BaH2 in Pnma, (001) surface, 3.9 Å film / PBEsol+D3(BJ) / ionization potential: 3.70 eV
BiSbTe in P3m1, trigonal / PBEsol (remark: doubtful) / single-crystal elastic constant C44: 35.37 GPa / Poisson's ratio from the Hill-averaged bulk and shear moduli: 0.254 / longitudinal wave velocity of the polycrystalline aggregate: 3.097 km s⁻¹ / aggregate shear-wave velocity V_S: 1.778 km s⁻¹ / Debye temperature from elastic constants: 184.4 K
theta-Al2Cu(101) surface, 3.8 Å film / PBE / work function Φ: 4.44 eV
HfSn3S8 in P-3m1, trigonal, two-dimensional crystal, 3 layers / r²SCAN+D3(BJ) / average distance from each atom to its closest neighbor: 2.562 Å / vertical distance between the top and bottom atoms: 14.75 Å / mean interlayer distance: 5.913 Å
Se in P3121, neutral Se vacancy, under -1% of biaxial strain in the (0001) plane, 27-atom cell, from the pure elements / PBE+D3(BJ) (remark: doubtful) / ΔE_f: 1.37 eV
sylvite (muriate of potash), (001) facet, 15.6 Å film / PBEsol / ionization potential: 6.25 eV [observed: KCl (Fm-3m): ionisation energy = 8.6 eV (slow-electron absorption)]
AgPdAl2 in Fm-3m, neutral Al vacancy, 32-atom cell, from the pure elements / r2SCAN (remark: doubtful) / ΔE_f: 0.58 eV
Sn4As3 in R-3m / PBE (remark: doubtful) / density of states within about 0.2 eV of the Fermi energy: 0.344 states/eV per atom
AlB2-type YB2 in P6/mmm, C substituting for B, 12.5% C / r2SCAN / density of states within about 0.4 eV of the Fermi energy: 0.258 states/eV per atom
zirconium(III) nitride (ZrN) in P63/mmc, hexagonal, (10-10) facet, 5.5 Å film / PBEsol / density of states within about 0.2 eV of the Fermi energy: 0.230 states/eV per atom
TiCrC2 in R-3m, rhombohedral / MACE-MPA-0 (machine-learned potential) / lowest optical-branch frequency at the BZ center (negative for an imaginary mode): 151.2 1/cm
RuRh in P4/mmm, tetragonal / PBEsol+D3(BJ)-ATM / Debye temperature from elastic constants: 567.2 K
CdO in Fm-3m, neutral O vacancy, 32-atom cell / PBEsol / mean outward displacement of first-shell atoms from the defect site: -0.020 Å / max. displacement of host atoms: 0.020 Å
CaGa3Si in I4mm, tetragonal / PET-OMat-S (machine-learned potential) / V/N: 20.3 Å³/atom
TlBiF4 in P21, monoclinic / PBE / lattice constant a: 5.776 Å / b lattice parameter: 5.777 Å / c-axis length: 8.133 Å
TiAsCl in P3m1, trigonal, two-dimensional crystal, 3 layers / r²SCAN+rVV10 (remark: doubtful) / ionization potential: 4.98 eV